Calculated properties

At the GGA-PBEsol level, a C1 N1 Ti1 Zr1(110) slab (P4/mmm) (film thickness 4.5 Å) shows a specific surface energy of 1.5 J/m2.
According to optB88-vdW, a nanosheet of α-SnSe (Pnma) (3L) has a conduction band minimum below the vacuum level of 3.8 eV. When SnSe (orthorhombic (GeS-type, Pnma)) is measured, the electron affinity is 4.03 eV ((100) face, photoemission plus optical absorption).
According to PBE+D3(BJ), InGaS2 (P63mc) has a mh* (harmonic average over directions) of 0.308 m₀.
According to LDA, a Clᵢ⁰ center in β-ZrNCl (24-atom supercell, elemental reference states) (remark: doubtful: it includes the strain energy of another functional's geometry) has a defect formation enthalpy ΔHf of 2.0 eV.
At the revTPSS level, Al substituting for Si (next to 6 Ni, 1 Pt and 6 Si) in PtNi3Si4 (R3) (25% Al) shows a N(E) within ~0.4 eV of EF of 0.279 states/eV per atom.
According to LDA, Mo3 S5 Se3 Ta1 (P3m1) (remark: doubtful) has a largest local spin magnetic moment μ_spin of 0.004 μB.
According to LDA, O4 Ti1 W1 (I4̄m2) (remark: without LO-TO splitting) has an ω_max(Γ) of 682 1/cm.
According to HSE, a Ge1 Si2(112̄0) slab (P3m1) (slab thickness 7.8 Å, H-passivated) has a calculated lowest direct band-gap energy E_dir of 1.846 eV.
According to MACE-MPA-0 (machine-learned potential), Co1 Fe3 Ni1 Pd1 (Amm2) has an average volume per atom of 12 A^3/atom.
At the LDA+U level, Sr2TiMnO6 (P4/mmm) (remark: not the ground state) shows a magnetization M of 0.3 μ_B/atom.
At the r²SCAN level, an O_N center in Br1 N1 Ti2 (P6̄m2) (1 in every 9, with -1% equibiaxial strain parallel to (0001) in the ordered crystal's frame) shows a N(E) within ~0.4 eV of EF of 0.518 states/eV per atom.
At the r²SCAN level, a Zn_Ag center (site 1 of 2) in ε-Ag₃Sn (Pmmn) (1 of 24 replaced) (remark: doubtful: it includes the strain energy of another functional's geometry) shows a substitution energy of 0.3 eV.
According to r2SCAN+D4, a Cd2 Mg1 Te3(112̄0) slab (P3m1) (film thickness 4.7 Å) has an ionization potential of 5.8 eV.
At the GGA-PBEsol level, an α-Co(0001) slab (film thickness 6.0 Å) (remark: doubtful: it includes the strain energy of another functional's geometry) shows a specific surface energy of 2.6 J/m2. When Co (β (HCP), P63/mmc) is measured, the mean surface energy is 2.1 J/m².
At the LDA level, C3 Ge1 Pb1 Si2 Sn1 (Cm) shows a N(E) within ~0.4 eV of EF of 0.106 states/eV per atom.
According to GGA-PBEsol, a V_Mn⁰ center in Mn1 S1 (R3̄m) (in the sulfur-rich limit, using a cell of 28 atoms) has a defect formation enthalpy ΔHf of -0.4 eV.
According to r²SCAN, a Ge2 Mo1 Si4 W2(010) slab (C2/m) (film thickness 4.6 Å) has an average distance from each atom to its closest neighbor of 2.513 angstrom, a film thickness (nucleus to nucleus) of 3.197 angstrom and a closest atom–atom distance of 2.398 angstrom.
At the PET-OMat-S (machine-learned potential) level, In2NSb (R3m) shows a ΔEf of 0.3 eV per atom.
According to PET-OMat-S (machine-learned potential), As2 Be2 Ca1 (C2/m) has an average volume per atom of 18 A^3/atom.
At the vdW-DF-cx level, a neutral Cl vacancy in RbNiCl3 (P63/mmc) (30-atom cell) (remark: not the ground state) shows a total spin moment per cell of 11 μB and a largest local spin magnetic moment μ_spin of 1.424 μB.
At the PW91 level, a CaC2-type BaO₂(001) slab (film thickness 13.8 Å) shows a specific surface energy of 0.3 J/m2.
According to LDA, an Al3 Co1(111) slab (Pm3̄m) (film thickness 6.5 Å) has a N(E) within ~0.2 eV of EF of 0.637 states/eV per atom.
At the GGA-PBEsol level, a chalcostibite CuSbS₂(100) slab (Pnma) (film thickness 15.0 Å) shows an ionization potential of 5.1 eV. Experiment gives CuSbS2 (Pnma) an ionisation energy of 4.98 eV (thermally treated, after in vacuo surface cleaning, residual Na and oxide, XPS).
According to PBE+D3(BJ), a nanosheet of Hf2 S6 Zr1 (C2/m) (2L) has an average distance from each atom to its closest neighbor of 2.544 angstrom, a separation of the outermost nuclei along the surface normal of 8.697 angstrom and an average interlayer spacing of 5.776 angstrom.